Formula; Symmetry; System; Theory; Calculated smallest direct gap [eV]; experimental value
AgCuAu2Na12O8; No. 38; biaxial ε∥ = -3%, (001) plane; HSEsol; 3.026; -
half-Heusler FeVSb; -; -; PBE+U; 1.323; -
InScN2; No. 166; -; r²SCAN; 3.103; -
AsSI; No. 62; biaxial ε∥ = +2%, (001) plane; PBE0@PBE; 2.933; -
4H-ZnS; -; biaxial ε∥ = -2.25%, (0001) plane; PBE+D3(BJ); 2.430; unstrained ZnS (4H, P63mc): band gap = 3.85 eV
Ge2Si; C2/m; -; HSE06@PBE; 1.365; -
AlGaN2; No. 156; biaxial ε∥ = +0.5%, (0001) plane; HSE06@PBE; 3.928; -
Sn5CdS6; No. 6; biaxial ε∥ = +1.5%, (010) plane; rVV10; 0.846; -
Mo2W2S3Se5; No. 156; biaxial ε∥ = -1.5%, (0001) plane; PBE+D3(BJ); 1.261; -
Zr3SiO8; No. 38; -; SCAN; 4.077; -
Hf2CaBaO6; No. 123; -; HSE06@PBE; 5.763; -
AgSbO3; R-3; on the lattice of NaSbO3; B3LYP; 2.008; AgSbO3 (Fd-3m): optical gap = 2.3 eV (at room temperature, by spectroscopic ellipsometry, on a polished pressed pellet)